[GFN1-xTB (tight binding)] In2PAs [P-4m2]: volume = 27.2 Å³ per atom
[DFT (PBE)] calcite-type VBO3, ε_biax = +1% in the (0001) plane: volume = 9.2 Å³ per atom [measured: unstrained VBO3 (R-3c): volume = 8.64 Å³/atom (diffraction)]
[PET-OMat-S (machine-learned potential)] LaSmSb2Te2 [No. 99]: volume = 30.4 Å³ per atom
[DFT (PBE)] Mn2Rh2SbPb3 [No. 6]: volume = 21.5 Å³ per atom
[DFT (PBE)] TaAgO3 [No. 167]: volume = 12.5 Å³ per atom [measured: TaAgO3 (R3c): volume = 12.10 Å³/atom (diffraction)]
[DFT (LDA)] InBP2 [No. 115]: volume = 17.1 Å³ per atom
[DFT (PBE)] Co6NiAg6Si2 [Fd-3m]: volume = 14.2 Å³ per atom
[DFT (PBEsol)] SiO2 [No. 15], ε_[001] = +1.6%, uniaxial: volume = 15.4 Å³ per atom [measured: unstrained SiO2 (C2/c): volume = 17.22 Å³/atom (diffraction)]